Simulation summary

Y4InGa3Se2 in #6 by DFT-r2SCAN → D_calc 5.976 g cm⁻³, mean distance to the closest neighbouring atom 2.763 angstrom, unit-cell edge length a 7.269 angstrom, b-axis length 4.186 angstrom, cell parameter along the c axis 8.024 angstrom, lattice angle β of the conventional cell 107.6 deg
GeSi5 in #156, -2.25% biaxial strain in (0001), no Poisson relaxation by Tersoff (force field) → strain energy per atom 15.87 meV atom⁻¹, direction-averaged in-plane stress σ_ip (positive for tension) -5.786 GPa
GdYO2F2 in C2/m by DFT-HSE06 → maximum spin magnetic moment on a single atom 6.934 μ_B, mixing energy relative to GdOF and YOF in the R-3m structure 2.374 meV atom⁻¹
ZnHfO3 in #161 by WC → calculated band gap 3.49 eV
Ca3Sb2S4Te2 in #166, +1.5% biaxial strain in (0001), no Poisson relaxation by r2SCAN+D3(BJ) → calculated E_g (direct) 1.249 eV
In4BiSb3 in #215, +1.6% [001] uniaxial strain by vdW-DF2 (remark: without LO-TO splitting) → highest optical phonon frequency at Γ 138 cm-1
Bi2Sn3Sb6 in #160 by DFT-PBEsol → elastic tensor component C33 59.45 GPa, elastic tensor component C44 37.03 GPa, Poisson's ratio (Hill) 0.275, longitudinal acoustic velocity (polycrystalline average) 3.219 km s⁻¹, speed of sound (shear waves, polycrystal) 1.792 km s⁻¹, θ_D from elastic constants 191.7 K
WPtCu in #187, keeping the NbPtCu lattice by r2SCAN+SOC → calculated band gap 0.00 eV
Nb2WAl in Fm-3m by PET-OMAD-S (machine-learned potential) (remark: doubtful: the cell is unstable against strain in DFT) → shear modulus (VRH average) 30.66 GPa, VRH Young's modulus 86.92 GPa, elastic tensor component C11 182.7 GPa, elastic tensor component C12 172.2 GPa, elastic tensor component C44 78.80 GPa, Poisson's ratio (Hill) 0.417
Mn3PdC in #221 by HISS (remark: not the ground state) → lowest q = 0 optical phonon frequency ν_opt (minus sign if imaginary) 117.4 cm-1
TaSi3CGe3 in Pmm2 by DFT-HSE06 → lowest q = 0 optical phonon frequency ν_opt (minus sign if imaginary) 79.91 cm-1
InAl3N3P in #156 by SevenNet-l3i5 (machine-learned potential) → lowest q = 0 optical phonon frequency ν_opt (minus sign if imaginary) 78.93 cm-1
α-Ga2O3 in R-3c, +2% biaxial strain in the (10-10) plane by DFT-PBEsol → volume 10.0 A^3/atom [measured: unstrained Ga2O3 (C2/m): volume 10.44 Å³/atom (273 K, diffraction)]
RbMgH2F in #123, +2.25% uniaxial deformation along [110], cell otherwise fixed by DFT-HSE06 → calculated E_g (direct) 4.865 eV, strain energy per atom 1.848 meV atom⁻¹, uniaxial stress (tension positive) 1.861 GPa
RuCuGa2 in #123, keeping the RuIrGa2 lattice by HSEsol+SOC → mean density of states in a window of roughly ±0.2 eV centred on E_F 0.322 states/eV per atom, avg. Fermi velocity v_F 7.693 10⁵ m/s
TaNbAs2 in #7 by MS-B86bl → volume 17.3 A^3/atom
YCuP2 in #119 by DFT-r2SCAN → electron-phonon resistivity at 300 K 87.0 μΩ-cm
SrCaPd2O6 in #38 by DFT-r2SCAN → volume 11.7 A^3/atom
BaGe2Te3 in #164 by DFT-r2SCAN (remark: doubtful) → reciprocal of the direction-averaged inverse hole effective mass 0.313 m₀
NiIn2 in #225, +2% biaxial strain in (001), no Poisson relaxation by WC → lowest q = 0 optical phonon frequency ν_opt (minus sign if imaginary) 126.0 cm-1
potassium tellurate in #139 by DFT-PBEsol → bulk modulus B 70 GPa
D019 Fe3Sn in P63/mmc, -1.2% biaxial strain in the (0001) plane by DFT-r2SCAN (remark: without LO-TO splitting) → highest optical phonon frequency at Γ 270 cm-1
MnPt5 in #10 by HSEsol → magnetization M 0.96 μ_B/atom
zinc-blende HgSe in F-43m, +2% biaxial strain in the (110) plane by DFT-r2SCAN → lowest q = 0 optical phonon frequency ν_opt (minus sign if imaginary) 106.8 cm-1
Ta2WIr in #225 by DFT-PBEsol → bulk modulus B 280 GPa
Hf3PtS7Te in #160 by DFT-HSE06 → electron band mass 0.49 m₀
lithium metathioborate in #122 by SevenNet-0+D3(BJ) (machine-learned potential) → elastic tensor component C44 33.47 GPa, Poisson's ratio (Hill) 0.351, longitudinal acoustic velocity (polycrystalline average) 6.301 km s⁻¹, speed of sound (shear waves, polycrystal) 3.019 km s⁻¹, θ_D from elastic constants 413.6 K
MgHgO2 in #166, +2.4% uniaxial deformation along [0001], cell otherwise fixed by DFT-r2SCAN → mean distance to the closest neighbouring atom 2.049 angstrom, maximum first-shell bond length around oxygen 2.134 angstrom
CdZn2S2Se in R3m by PET-OMAD-S (machine-learned potential) (remark: without LO-TO splitting) → highest optical phonon frequency at Γ 318 cm-1
Na2AlH5 in #123 by evGW0@PBEsol → calculated E_g (direct) 4.873 eV
Sr2OIBr in #46, (100) in-plane biaxial strain of +1.5% by r2SCAN+SOC → calculated E_g (direct) 3.882 eV
NaAlAsH in #186, -2% [11-20] uniaxial strain by GW (G0W0@r2SCAN) → calculated E_g (direct) 3.905 eV